Computed values

1. Ba6SeSTe4 (space group No. 12): PBE0 calculated band gap 3.0 eV
2. NiCuCa2Ge2 (space group No. 115): hybrid DFT (HSE06) lowest optical phonon at the zone centre (negative if imaginary) 65.30 cm⁻¹
3. Hg3Se2Te (space group No. 44): DFT (PBEsol) shear modulus (Hill average) 14.06 GPa, Young's modulus (Hill average) 38.43 GPa, Poisson's ratio (Hill average) 0.366, longitudinal speed of sound in a polycrystal 2.884 km/s, transverse speed of sound in a polycrystal 1.325 km/s, elastic Debye temperature 142.0 K
4. SnInCu (space group No. 216): hybrid DFT (HSE06) calculated band gap 0.0 eV
5. TiSnHf2O8 (space group No. 35): SevenNet-0 (machine-learned potential) volume 12 Å³ per atom
6. Zn2AuLaSi (space group No. 44), using the LaAuZn2Ge cell parameters: DFT (PBEsol) resistivity at 300 K 21 μΩ cm
7. CdZnSc4O8 (space group F-43m): TASK calculated band gap 4.6 eV
8. B3 ZnO, under biaxial strain of -0.8% in the (110) plane: Tersoff (force field) energy relative to the unstrained cell 0.717 meV/atom, mean in-plane stress, positive in tension -0.972 GPa
9. zinc-blende BeSe (space group F-43m): CAM-B3LYP (remark: without LO-TO splitting) highest zone-center phonon frequency 509 cm⁻¹ [experimental value: BeSe (F-43m): highest zone-centre phonon 501 cm⁻¹ (film, Raman scattering)]
10. B19 TiPd (space group Pmma), -1.2% biaxial strain in the (100) plane: HSE12 volume 15 Å³ per atom [experimental value: unstrained TiPd (Pm-3m): volume 16.08 Å³/atom (diffraction)]
11. ZrAgAu (space group I4mm): DFT (PBEsol) volume 18 Å³ per atom
12. InHf2C (space group No. 160): r²SCAN-L formation energy -0.8 eV per atom
13. InPd3Au2 (space group No. 187): SOGGA calculated band gap 0.0 eV
14. Pd3PtNi4Ge2Si2 (space group I4mm): r²SCAN+rVV10 density of states within about 0.4 eV of the Fermi level 0.184 states/eV per atom, energy of mixing from Pt2Ni2GeSi and Pd2Ni2GeSi in the P4mm structure -2.097 meV/atom
15. Al2ScN3 (space group No. 44): HSEsol calculated smallest direct gap 3.715 eV
16. SnGe2SiSe8 (space group No. 81): DFT (PBEsol) mean electron effective mass 0.78 electron masses